Formula  Space group  System  Theory  Remark  Result  lab value
SnGe2SiO8  P3m1, #156  -  DFT (LDA)  doubtful: it includes the strain energy of another functional's geometry  heat of formation -1.9 eV/atom  -
HgZn2Sn  F-43m, #216  -  r2SCAN+D3(BJ)  -  density of states N(E) averaged over approximately EF ± 0.2 eV 0.364 states/eV per atom; avg. Fermi velocity vF 11.76 10⁵ m/s  -
InPbSi  P63/mmc, #194  -  DFT-PBEsol  -  density of states N(E) averaged over approximately EF ± 0.2 eV 0.431 states/eV per atom  -
IrCo2Ni  Pmm2, #25  -  revPBE  -  calculated VBM–CBM gap 0.0 eV  -
TiReS3Te  P3m1, #156  -  PBE+D3(BJ)  -  heat of formation -0.6 eV/atom  -
Na2YAuCl6  Fm-3m, #225  -  GLLB-SC  -  orientationally averaged effective hole mass (harmonic average) 0.870 m_0  -
In2GaTe2S2  Pm, #6  +3% uniaxial strain along [100], other dimensions held  PBE+D3(BJ)  -  density of states N(E) averaged over approximately EF ± 0.4 eV 0.260 states/eV per atom; E(ε) − E(0) 3.633 meV/atom; uniaxial stress σ (positive in tension) 1.405 GPa  -
CP2  Pa-3  -  DFT-PBEsol  -  density 3.546 g/cc; mean NN distance 2.147 angstrom; cell length a 5.175 angstrom; average of the 6 shortest interatomic distances from the C site 2.147 angstrom  -
TlSe-type In0.5Ga0.5Se  -  -  DFT-PBEsol  -  average volume per atom 25 Å^3/atom  -
Hf3ZrSe8  Amm2  -  SevenNet-0 (machine-learned potential)  -  Hill shear modulus 16.97 GPa; E_Hill 48.05 GPa; Voigt-Reuss-Hill Poisson ratio ν_VRH 0.416; longitudinal acoustic velocity (polycrystalline average) 3.990 km s⁻¹; transverse wave speed cT in a polycrystalline solid 1.516 km s⁻¹; elastic Debye temperature θD 178.5 K  -
PbSb2O6-type strontium metaantimonate  P-31m, #162  -1.5% biaxial strain in the (0001) plane  PBE+D3(BJ)  -  average volume per atom 15 Å^3/atom  unstrained SrSb2O6 (P-31m): volume = 14.35 Å³/atom (294 K, diffraction)
GeHf5N8  Pm  -  PET-OMAD-S+D3(BJ) (machine-learned potential)  -  average volume per atom 15 Å^3/atom  -